Simulation summary

* TlSrF3 (R3c): r²SCAN+rVV10 ΔH_f -3.23 eV per atom
* (SCl2)(POCl3) (P1): r²SCAN+D4 density 1.97 g/cm^3
* Ti4TcB2As (I4/mcm): r2SCAN meta-GGA ΔH_f -0.94 eV per atom
* Rb2Li11Se6 (R3m): r2SCAN meta-GGA ΔH_f -1.28 eV per atom
* Hf5Al3N (P63/mcm): r2SCAN meta-GGA V/N 17.6 A^3/atom
* KNiFeF6 (P312): r²SCAN+U (remark: the magnetic order is undecided) largest atom-resolved magnetic moment 4.09 Bohr magnetons, magnetization 0.25 T, energetic preference for ferromagnetism over the lowest-lying alternative ordering -1 meV per magnetic atom
* Na2AgI4 (P-1): r2SCAN meta-GGA computed minimum direct band gap 1.54 eV
* RbFe2Cl2F5 (Cmcm): r²SCAN+rVV10 V/N 17.8 A^3/atom
* cerium(III) vanadium(III) oxide (Pnma): DFT (PBE) V/N 12.0 A^3/atom; vs measured: volume 11.87 Å³/atom (diffraction)
* CsLi4I3Cl2 (P-4m2): r²SCAN+rVV10 ΔH_f -1.73 eV per atom
* Rh2HgBi6 (R-3): r²SCAN+D4 V/N 26.4 A^3/atom
* LiC8I (P3): r²SCAN+rVV10 density 2.94 g/cm^3, E_coh 6.72 eV per atom
* trifluorosilane (R3m): rev-vdW-DF2 magnetic moment per atom 0.00 μ_B/atom
* CsRbZrF6 (P63mc): r2SCAN meta-GGA ΔH_f -3.67 eV per atom
* Sr2PI (R-3m): a fit to the RPA's screening (on r²SCAN's bands) screening wave vector 1.16 Å⁻¹
* NaCo3Ru4O12 (Im-3): r2SCAN meta-GGA magnetic moment per atom 0.00 μ_B/atom
* Fe3O2F5 (P-1), transition: Curie: r²SCAN linear response, Monte Carlo T_C (linear response) 614 K
* TiMnFe2Sb2 (P-4m2): DFT (PBE) density 7.54 g/cm^3, energy above the lowest-energy combination of other phases 25 meV per atom, E_coh 4.24 eV per atom, total DOS at the Fermi energy 0.70 per eV per atom
* Na2Sn3Br8 (C2/m): r²SCAN+rVV10 Sn s-orbital contribution to the top of the valence band 36 %
* CaGaSi (P63/mmc): r2SCAN meta-GGA G 44 GPa, Young's modulus 106 GPa
* Rb2CuCoF6 (Cmmm): r²SCAN+U ΔH_f -2.52 eV per atom
* scheelite-type calcium molybdate (I41/a): r2SCAN meta-GGA density 4.27 g/cm^3, energy above the lowest-energy combination of other phases -186 meV per atom, E_coh 5.93 eV per atom; vs measured: density 4.255 g/cm³ (tetragonal, X-ray density)
* Bi3O3(OH)F2 (P1): HSE06 hybrid DFT computed band gap 4.28 eV
* YAu4 (I4/m): r2SCAN meta-GGA magnetic moment per atom 0.00 μ_B/atom
* KNa3O2 (I-42d): HSE06 hybrid DFT magnetic moment per atom 0.00 μ_B/atom
* TlGeTe2 (C2/c): r²SCAN+rVV10 V/N 30.8 A^3/atom
* SrLaFeO3 (R-3m): r²SCAN+U magnetic moment per atom 0.00 μ_B/atom
* La2SnO2S3 (C2/m): DFT (PBE) computed minimum direct band gap 1.31 eV
* Rb2LiLuF6 (Fm-3m): HSE06 hybrid DFT computed band gap 9.22 eV
* calcite-type aluminum orthoborate: TASK computed min. direct gap minus E_g (TASK mGGA) 0.07 eV
* Ti4Ni3Pd (Amm2): r2SCAN meta-GGA (remark: the magnetic order is undecided) largest atom-resolved magnetic moment 0.22 Bohr magnetons, magnetization 0.00 T, spin polarization ratio at the Fermi energy (absolute value) 0.0 %, energetic preference for ferromagnetism over the lowest-lying alternative ordering -1 meV per magnetic atom
* La2TiAl3 (R-3m): r2SCAN meta-GGA V/N 23.0 A^3/atom